{"formula": "L21 MnPd2In", "xc": "PBEsol", "V/N [A^3/atom]": 15.7}
{"formula": "CdMg2Zn2STe4", "sg": "Cm", "xc": "PBEsol", "V/N [A^3/atom]": 29.1}
{"formula": "Y2AuGe", "sg": "Amm2, #38", "xc": "r2SCAN", "remark": "without LO-TO splitting", "ω_max(Γ) [cm^-1]": 180}
{"formula": "ordered Mg0.4Cd0.2Zn0.4S", "sg": "I-4m2, #119", "case": "+1.5% biaxial strain in the (001) plane", "xc": "r2SCAN", "lowest Γ-point phonon frequency excluding acoustic modes (imaginary reported as negative) [cm^-1]": 50.51, "average electronic part of the relative permittivity": 4.703, "polarization-averaged long-wavelength refractive index": 2.169, "ne − no": -0.036}
{"formula": "Nb3Al5", "sg": "Cmmm", "xc": "HSE06", "density of electronic states g(E) within roughly 0.2 eV on either side of the Fermi level [states/eV per atom]": 0.345}
{"formula": "LaRh2Si2N", "sg": "I4/mmm, #139", "case": "+4.5% biaxial strain in the (100) plane", "xc": "HISS", "calculated band gap [eV]": 0.00}
{"formula": "CuMn2InS4", "sg": "I-42m, #121", "xc": "PBEsol+SOC", "net spin moment [μB per atom]": 0.00}
{"formula": "GaAl2BN4", "sg": "I-42m", "case": "at 6 GPa", "xc": "mBJ", "calculated band gap [eV]": 4.57}
{"formula": "Ba4GeS5", "sg": "I4, #79", "case": "at 2 GPa", "xc": "PBEsol", "V/N [A^3/atom]": 28.5}
{"formula": "CdZn3W4Se16", "sg": "P2", "xc": "PET-OMAD-S (machine-learned potential)", "lowest Γ-point phonon frequency excluding acoustic modes (imaginary reported as negative) [cm^-1]": 28.98}
{"formula": "YbMn2Sb2", "sg": "P-3m1, #164", "xc": "WC", "density of electronic states g(E) within roughly 0.2 eV on either side of the Fermi level [states/eV per atom]": 0.985, "largest on-site spin moment [μB]": 3.583, "experiment": "ordered moment = 3.6 μB (trigonal CaAl2Si2-type, for Mn, neutron diffraction)"}
{"formula": "ordered Ba0.5Sr0.5InAl", "sg": "P4mm, #99", "xc": "HSE06", "calculated band gap [eV]": 0.00}
{"formula": "Be2Hg2ZnS5", "sg": "I-4m2, #119", "xc": "DD-PBE0", "calculated minimum direct energy gap [eV]": 2.063}
{"formula": "RbNaZn2Sb2", "sg": "P-3m1", "xc": "PBEsol", "harmonic average of the effective mass of holes over crystal directions [m₀]": 0.103, "G_VRH [GPa]": 20.18, "E_Hill [GPa]": 48.89, "elastic stiffness c11 [GPa]": 96.05, "elastic stiffness c12 [GPa]": 28.67}
{"formula": "CaAuAl", "sg": "P4/nmm, #129", "xc": "PBEsol", "V/N [A^3/atom]": 21.7}
{"formula": "Hf2NbSe2Te4", "sg": "P3m1, #156", "case": "+1.5% uniaxial strain along [11-20]", "xc": "rVV10", "remark": "without LO-TO splitting", "ω_max(Γ) [cm^-1]": 229}
{"formula": "ordered Ga0.75Al0.25As0.25Sb0.75", "sg": "P3m1, #156", "xc": "PET-OMAD-S (machine-learned potential)", "bulk elastic modulus [GPa]": 52}
{"formula": "ZnSnO3 (zinc tin trioxide)", "sg": "Amm2, #38", "xc": "PBEsol", "remark": "without LO-TO splitting", "ω_max(Γ) [cm^-1]": 722}
{"formula": "B1 beryllium monoxide", "xc": "RPA@r2SCAN", "formation enthalpy [eV per atom]": -2.58, "experiment": "BeO (α, P63mc): formation enthalpy = -145.4 kcal/mol (298 K)"}
{"formula": "CsRb2TaSe4", "sg": "I-42m, #121", "xc": "GW (G0W0@PBEsol)", "calculated minimum direct energy gap [eV]": 3.704}
{"formula": "CaReF6", "sg": "R-3, #148", "xc": "SevenNet-0+D3(BJ) (machine-learned potential)", "V/N [A^3/atom]": 16.5}
{"formula": "SrAgI2Br", "sg": "C2, #5", "xc": "r2SCAN", "calculated band gap [eV]": 3.12}
{"formula": "ordered CdSi0.5Ge0.5PBi", "sg": "C2, #5", "xc": "HISS", "V/N [A^3/atom]": 26.7}
{"formula": "Al6N4PAs", "sg": "P3m1", "xc": "HSE06", "remark": "doubtful: it includes the strain energy of another functional's geometry", "formation enthalpy [eV per atom]": -0.90}